Simulation summary

compound, space group, case, theory, cell volume per atom [Å³/atom], experiment
C₆H₆N₂O₅, P2₁/c, -, r²SCAN+D3(BJ), 9.7, "volume = 10.14 Å³/atom (150 K, diffraction)"
Cd₂PbSeTe₂, P3m1, pressure: 2 GPa, HSE06, 34.8, -
ordered Ba₀.₅Sr₀.₅GaH₅, Imm2, -, SevenNet-l3i5 (machine-learned potential), 13.3, -
HfNb₂S₈Ta, C2/m, -, r²SCAN+D3(BJ), 20.0, -
Pb₃S₂Te, P3̄m1, "P3̄m1 ordering, 33% unlike pairs", r2SCAN, 29.2, -
C₆H₁₂N₂O₈, P1̄, pressure: 4 GPa, HSE06+D3, 7.5, "C6H12N2O8 (P-1) at ambient pressure: volume = 8.99 Å³/atom (120 K, diffraction)"
Co₅NiRh₄, P6̄m2, -, MACE-MPA-0 (machine-learned potential), 12.6, -
CuMg₈Pd₂Pt₄Zn, P2/m, -, PET-MAD-S 1.6 (machine-learned potential), 15.6, -
AgCo₂In₄Ti₄, P2/m, -1.2% isotropic strain within the (001) plane, PBEsol, 16.9, -
ordered Cd₀.₇₅Hg₀.₂₅Te, Pmm2, -, PBEsol, 34.0, -
AsCo₂MgP, Fmm2, I4mm site ordering, PET-OMat-S (machine-learned potential), 14.1, -
Ti3Sn, Pm-3m, -, HSE06, 17.8, -
Ag₈Tl, I4/mmm, -, r2SCAN, 18.1, -
NbSi₂Zr₂, P4/mbm, -1.2% uniaxial deformation along [110], MACE-MPA-0 (machine-learned potential), 17.6, -
B₂Co₃Pt, Fmm2, -, PBEsol, 9.3, -
C₅H₁₀N₂S₂, C2/c, -, r²SCAN+D3(BJ), 8.8, "volume = 9.10 Å³/atom (120 K, diffraction)"